InBi2AsTa4O16 in P1, No. 1 | DFT-PBEsol | computed Eg 2.75 eV
In2Al2PAs3 in P3m1, No. 156 | DD-RSH-CAM | computed Eg 1.63 eV
BaSbO3 in R-3, -0.75% biaxial strain in the (11-20) plane | DFT-HSE06 | computed Eg 1.64 eV; vs measured: unstrained BaSbO3 (breathing-distorted cubic perovskite, Fm-3m): smallest direct gap 2.54 eV (powder, 300 K, diffuse reflectance spectroscopy)
RbLi2AsBr6 in R-3, No. 148, using the RbLi2SbBr6 cell parameters | DFT-HSE06 | computed Eg 3.87 eV
ZnAg6Al in P-6m2, No. 187, using the MgAg6Al cell parameters | DFT-HSE06 | computed Eg 0.00 eV
NaHf2N3 in P-3m1, No. 164, biaxial ε∥ = +1%, (0001) plane | vdW-DF3-opt2 | computed Eg 1.98 eV
Cu2GaBSe4 in I-4, No. 82 | DFT (LDA) | computed Eg 0.94 eV
HgMg3S3Se in R3m, No. 160 | DFT-r2SCAN | computed Eg 1.54 eV